Formula & Space group & Case & measured & Functional & Remark & Result \\
\hline
4H-SiC & P63mc & -0.75% biaxial strain in the (0001) plane & unstrained SiC (R3m): volume 10.34 Å³/atom (diffraction) & CHGNet 0.3.0 (machine-learned potential) & - & volume 10.4 Å³ per atom \\
ordered Zn$_{0.5}$Cd$_{0.5}$Te & R3m & +1.5% biaxial strain in the (0001) plane & - & bond-order (force field) & - & volume 31.2 Å³ per atom \\
BaO$_{6}$PbZr$_{2}$ & Pmm2 & +1.5% biaxial strain in the (001) plane & - & rSCAN & doubtful & mean electron mass 0.72 electron masses \\
MgZn2-type Al$_{2}$Hf & - & +1.6% biaxial strain in the (0001) plane & - & PET-MAD-S 1.6 (machine-learned potential) & - & energy relative to the unstrained cell 6.843 meV/atom; mean in-plane stress, positive in tension 3.912 GPa \\